DFT results

Zn$_2$HgSe$_2$Te (space group P3m1) was studied in HSE, where its calculated widest gap near the Fermi level equals 0.884 eV and its calculated gap between filled and empty levels equals 0.884 eV. Within GGA-PBEsol, the (010) SnHgS surface (space group P2$_1$/m) (6.0 Å thick layer) is found to have a mean distance to the nearest neighbour of 2.659 Å, a distance between the film's outermost nuclei of 4.711 Å and a shortest distance between two atoms of 2.490 Å. Within r2SCAN+rVV10, NiPSe$_3$ (space group C2/m) (remark: not the ground state) is found to have a lattice constant a of 6.142 Å, a lattice constant b of 10.64 Å, a lattice constant c of 6.910 Å, a density of 5.027 g/cm³, a mean distance to the nearest neighbour of 2.272 Å and a β of the conventional cell of 107.1 °. As measured, it has a = 6.14 Å (on the paper's own axes). the (100) BaLi$_2$As$_2$ surface (space group I4/mmm) (13.5 Å thick layer) was studied in TM, where its electron affinity equals 2.45 eV.